Calculated properties

Task: estimate the HSE06@PBE result for the Cd$_{3}$SeTe$_{2}$ (010) surface in Imm2 (20.6 Å film).
Answer: theoretical minimum vertical band gap 1.492 eV

Q: What does GGA-PBEsol give for SnSSe in Imma?
A: The theoretical minimum vertical band gap is 0.256 eV.

Q: What does PBEsol+D3(BJ) give for a 2D form of rhombohedral bismuth selenide (3 layers)?
A: The theoretical minimum vertical band gap is 0.379 eV.
Measurements on Bi2Se3 (tetradymite-type layered, R-3m) find an optical gap of 0.58 eV (few layers, film, 4 layers, optical absorption).

Q: What does GGA-PBEsol give for the cadmium indium selenide (101) surface in I$\bar{4}$2m (10.4 Å film)?
A: The theoretical minimum vertical band gap is 1.022 eV.
In experiments on bulk CdIn2Se4 (α, P-42m), the smallest direct gap is 1.64 eV (optical absorption).

Task: estimate the r2SCAN+D4 result for Sb4S3SeTe2 in Pm.
Answer: theoretical minimum vertical band gap 0.347 eV

Task: estimate the HSE06@PBE result for Al$_{2}$SiO$_{5}$ in Cmcm.
Answer: theoretical minimum vertical band gap 7.540 eV
Experimentally, Al2SiO5 (Pnma) has a band gap of 9.1 eV (single crystal, XPS valence edge plus core-level electron energy loss onset).

Task: estimate the HSE06@PBE result for cadmoselite (cadmium selenide).
Answer: theoretical minimum vertical band gap 1.455 eV
In the lab, it shows a band gap of 1.7 eV (300 K).

Q: What does GGA-PBEsol give for the platinum ditelluride (10$\bar{1}$0) surface in P$\bar{3}$m1 (3.5 Å film)?
A: The theoretical minimum vertical band gap is 1.239 eV.
Experiment gives PtTe2 (1T monolayer, P-3m1) a band gap of 0.51 eV (monolayer, film, scanning tunneling spectroscopy).

Q: What does PBE0@PBE give for a sheet of HfZrS6 in Pm (1 layer)?
A: The theoretical minimum vertical band gap is 2.793 eV.

Task: estimate the GGA-PBE result for the GaAl$_{2}$As$_{3}$ (11$\bar{2}$0) surface in P3m1 (6.0 Å film).
Answer: theoretical minimum vertical band gap 0.534 eV

Task: estimate the HSE06@PBE result for β-platinum(II) iodide.
Answer: theoretical minimum vertical band gap 1.828 eV

Task: estimate the HSE result for the zincblende copper(I) chloride (110) surface in F$\bar{4}$3m (9.4 Å film).
Answer: theoretical minimum vertical band gap 2.715 eV
In the lab, bulk CuCl (F-43m) shows a band gap of 3.3 eV (at the zone centre).

Q: What does PBE0@PBE give for the CdZn$_{2}$Te$_{3}$ (11$\bar{2}$0) surface in P3m1 (4.3 Å film)?
A: The theoretical minimum vertical band gap is 3.777 eV.

Task: estimate the HSE06@PBE result for the HZO (110) surface in I4$_{1}$/a (7.1 Å film).
Answer: theoretical minimum vertical band gap 5.615 eV

Task: estimate the r2SCAN+D3(BJ) result for a 2D form of molybdenum sulfide selenide in C2/m (1 layer).
Answer: theoretical minimum vertical band gap 1.687 eV

Q: What does HSE give for the (110) surface of zinc-blende GaAs in F-43m (4.0 Å film)?
A: The theoretical minimum vertical band gap is 2.514 eV.
Measurements on bulk GaAs (zincblende, F-43m) find a band gap of 1.42 eV (300 K, spectroscopic ellipsometry).

Q: What does GGA-PBEsol give for the PbSb2O6-type calcium metaantimonate (11$\bar{2}$0) surface (10.5 Å film)?
A: The theoretical minimum vertical band gap is 1.805 eV.

Q: What does r2SCAN+rVV10 give for W$_{3}$S$_{4}$Se$_{2}$ in Cm?
A: The theoretical minimum vertical band gap is 1.634 eV.

Q: What does DFT-LDA give for alpha-germanium selenide in Pnma?
A: The theoretical minimum vertical band gap is 0.762 eV.
In experiments on it, the smallest direct gap is 1.15 eV (single crystal, room-temperature absorption).

Task: estimate the GLLB-SC result for the KNaTe (001) surface in Pnma (4.6 Å film).
Answer: theoretical minimum vertical band gap 5.255 eV

Q: What does GGA-PBE give for the Sr$_{2}$HfZrO$_{6}$ (100) surface in I4/m (5.8 Å film)?
A: The theoretical minimum vertical band gap is 3.684 eV.

Q: What does LAK give for the Li$_{4}$AgCl$_{5}$ (100) surface in I4/mmm (7.5 Å film)?
A: The theoretical minimum vertical band gap is 3.718 eV.

Task: estimate the r2SCAN+rVV10 result for the Ga$_{3}$As$_{2}$Sb (010) surface in Imm2 (18.8 Å film).
Answer: theoretical minimum vertical band gap 0.628 eV

Q: What does r²SCAN give for Sc$_{3}$Al$_{2}$N$_{5}$ in C2/m?
A: The theoretical minimum vertical band gap is 1.834 eV.

Q: What does PW91 give for wurtzite copper(I) iodide in P6$_{3}$mc?
A: The theoretical minimum vertical band gap is 1.427 eV.
Measurements on CuI (F-43m) find a band gap of 2.95 eV.

Task: estimate the r²SCAN result for a 2D form of rucklidgeite (PbBi$_{2}$Te$_{4}$) (1 layer).
Answer: theoretical minimum vertical band gap 1.522 eV

Task: estimate the GGA-PBEsol result for potassium hexafluorotitanate in P$\bar{3}$m1.
Answer: theoretical minimum vertical band gap 5.022 eV

Task: estimate the DFT-LDA result for the vacancy-ordered double perovskite cesium hexachlorostannate (111) surface (18.6 Å film).
Answer: theoretical minimum vertical band gap 2.494 eV
In experiments on bulk Cs2SnCl6 (vacancy-ordered double perovskite, Fm-3m), the band gap is 3.9 eV.

Task: estimate the PBE+D3(BJ) result for a 2D form of CdI2-type magnesium iodide (4 layers).
Answer: theoretical minimum vertical band gap 3.871 eV

Q: What does HSEsol give for the (10-10) surface of lonsdaleite (C) in P63/mmc (10.8 Å film, hydrogen-capped)?
A: The theoretical minimum vertical band gap is 2.759 eV.
In experiments on bulk C (diamond, Fd-3m), the smallest direct gap is 7.3 eV (298 K).

Task: estimate the GGA-PBEsol result for the Na$_{2}$AgIn$_{3}$S$_{6}$ (010) surface in C2/m (11.3 Å film).
Answer: theoretical minimum vertical band gap 2.020 eV

Q: What does revPBE give for cesium tin(IV) iodide in Fm$\bar{3}$m?
A: The theoretical minimum vertical band gap is 0.287 eV.